Calculated properties

Pb₃ICl₅, free-standing 2D crystal by r2SCAN meta-GGA -> effective mass of electrons 0.41 m₀
Pb₂ZrSnO₆ (#25) by DFT (PBEsol) (remark: doubtful: it includes the strain energy of another functional's geometry) -> heat of formation -2.1 eV atom⁻¹
ordered Ga₀.₇₅In₀.₂₅As₀.₇₅Sb₀.₂₅ (#8) by PET-OMat-S+D3(BJ) (machine-learned potential) -> V/N 26 Å^3/atom
FeNi (#156), on the lattice of RuNi by DFT (PBE) -> mean nearest-neighbour (NN) spacing 2.529 angstrom, mean bond length between the Fe site and its 12 nearest neighbours 2.617 angstrom
Ta₂NbSe₂Te₄ (#8), -0.75% uniaxial strain along [001] by PBE+D3(BJ) -> lattice parameter a 14.13 angstrom, cell length b 3.524 angstrom, c-axis lattice parameter 8.919 angstrom, D_calc 8.854 g/cc, mean nearest-neighbour (NN) spacing 2.641 angstrom, shortest Nb–neighbor distance in the first coordination shell 2.555 angstrom
Sc₂InN₃ (#164), -2% biaxial strain in the (10-10) plane by HSEsol -> calculated bandgap 1.7 eV
potassium chloride (#225), at 3 GPa by r2SCAN+D3(BJ) -> D_calc 2.276 g/cc, mean nearest-neighbour (NN) spacing 3.007 angstrom, mean distance between the K site and its first-shell neighbors 3.007 angstrom [expt.: KCl (sylvine, Fm-3m) at ambient pressure: density 1984 kg/m³, or 1.984 g/cm³]
A15 V₃Pt by DFT (PBE) -> density of states within about 0.2 eV of the Fermi energy 1.363 states/eV per atom
ordered Hf₀.₅Zr₀.₅O₂ (#115), on the lattice of HfTiO4 by DFT (PBEsol) -> calculated bandgap 4.2 eV
tin monoxide, free-standing 2D crystal, +3% uniaxial strain along a shortest lattice vector, other dimensions held by MS2 -> valence band maximum below the vacuum level 5.7 eV
AuBr (I41/amd) by DFT (PBE) -> lattice parameter a 7.471 angstrom, c-axis lattice parameter 9.353 angstrom, D_calc 7.046 g/cc, mean nearest-neighbour (NN) spacing 2.458 angstrom, shortest Br–neighbor distance in the first coordination shell 2.458 angstrom, longest Br bond length in the first coordination shell 2.458 angstrom [expt.: a = 6.94, c = 9.252 Å (diffraction); AuBr (phase not stated): density 7.9 g/cm³]
defect chalcopyrite mercury gallium selenide (#82) by DFT (PBE) -> calculated lowest direct bandgap 1.060 eV [expt.: smallest direct gap 1.95 eV (thiogallate, 300 K, optical)]